Calculated properties

formula	symmetry	theory	volume [Å³ per atom]	expt.
Ag8 Pt1	I4/mmm	DFT-PBEsol	16.4	-
Ta1 Ti1	Cmmm	DFT-PBEsol	17.1	-
Ba1 Ir1 Rh1 Sn2	P4/nmm	DFT (r2SCAN)	23.3	-
RbMnVCl6	P312	DFT (r2SCAN)	29.0	-
Al2 Se3	Imm2	DFT-PBEsol	24.6	Al2 Se3 (Cc): volume 24.63 Å³/atom (diffraction)
Ca1 Hg3 Mg2 O6	C2/m	MACE-MPA-0+D3(BJ) (machine-learned potential)	14.7	-
Ge4 Ir1 Rh1	I41/amd	r2SCAN+SOC	17.1	-
Hf1 Sc3	Pmmn	hybrid DFT (HSE06)	24.3	-
Ge2 La1 Pd1 Zn1	I-4m2	PET-OMAD-S (machine-learned potential)	18.8	-
Ag4 Bi3 O4 S4 Sb1	I4mm	rev-vdW-DF2	17.6	-
Ga3 N1 P1 Sb1	Imm2	DFT-PBEsol	19.1	-
K1 P1 Rb2	Cmcm	SG4	37.7	-